## KMg3ZnPAs2 [Pmm2]
r²SCAN results
remark: without LO-TO splitting
highest-frequency Γ mode without LO–TO splitting: 334 cm^-1

## Sc3GaN4 [I4/mmm]
PBEsol results
remark: without LO-TO splitting
highest-frequency Γ mode without LO–TO splitting: 557 cm^-1

## Au4AgIn [C2/m]
PBEsol results
remark: without LO-TO splitting
highest-frequency Γ mode without LO–TO splitting: 158 cm^-1

## Ti4GaSiC2 [P-6m2]
PET-OMat-S (machine-learned potential) results
remark: without LO-TO splitting
highest-frequency Γ mode without LO–TO splitting: 631 cm^-1

## Zr2CO [R-3m]
PBEsol results
remark: without LO-TO splitting
highest-frequency Γ mode without LO–TO splitting: 641 cm^-1

## Y2AlN3 [Immm], +2.4% biaxial strain in the (010) plane
PBEsol results
remark: without LO-TO splitting
highest-frequency Γ mode without LO–TO splitting: 544 cm^-1

## HfSe2Br2 [C2/m]
r2SCAN+D3(BJ) results
remark: without LO-TO splitting
highest-frequency Γ mode without LO–TO splitting: 317 cm^-1

## CoPtCu [P4/nmm]
HSE06 results
remark: without LO-TO splitting
highest-frequency Γ mode without LO–TO splitting: 274 cm^-1

## SrCaLa2Pt [P4/mmm]
PBEsol results
remark: without LO-TO splitting
highest-frequency Γ mode without LO–TO splitting: 204 cm^-1

## Ga2AlAsSb2 [I-4m2], uniaxial strain ε = -1% along [110]
PBEsol results
remark: without LO-TO splitting
highest-frequency Γ mode without LO–TO splitting: 272 cm^-1

## MgZn6In [P-6m2]
PET-OMAD-S (machine-learned potential) results
remark: without LO-TO splitting
highest-frequency Γ mode without LO–TO splitting: 261 cm^-1

## SrCaAu2Zn [Imm2], uniaxial strain ε = -1% along [001]
PET-MAD-S 1.6 (machine-learned potential) results
remark: without LO-TO splitting
highest-frequency Γ mode without LO–TO splitting: 167 cm^-1

## BaCaN4 [C2]
r²SCAN results
remark: without LO-TO splitting
highest-frequency Γ mode without LO–TO splitting: 1610 cm^-1

## CaSrGe [F-43m]
PET-OMat-S (machine-learned potential) results
remark: without LO-TO splitting
highest-frequency Γ mode without LO–TO splitting: 152 cm^-1

## Fe3Si [Fm-3m]
PBEsol results
remark: without LO-TO splitting
highest-frequency Γ mode without LO–TO splitting: 349 cm^-1

## barium carbide [C2/m]
PET-MAD-S 1.6+D3(BJ) (machine-learned potential) results
remark: without LO-TO splitting
highest-frequency Γ mode without LO–TO splitting: 1908 cm^-1
observed: BaC2 (I4/mmm): highest zone-centre phonon = 1832 cm⁻¹ (powder)